formula  symmetry  system  functional  volume [A^3/atom]  experimental value
indium gallium thallium antimonide (InGaTlSb$_3$)  Imm2  -  DFT (PBEsol)  33.2  -
Cd3Mg3S5Se  P3m1  -  MACE-MPA-0 (machine-learned potential)  25.4  -
ordered CsPbCl$_{1.5}$Br$_{1.5}$  P-4m2  at 1 GPa  r2SCAN meta-GGA  37.7  -
chromium fluoride (CrF$_2$)  P2$_1$/c  -  DFT (PBEsol)  13.0  volume 12.96 Å³/atom (diffraction)